NH4ZrF5·H2O (P21/c): calculated and measured properties

Volume
- calculated, r²SCAN+rVV10: 9.2 Å³/atom
- expt.: 9.54 Å³/atom (diffraction)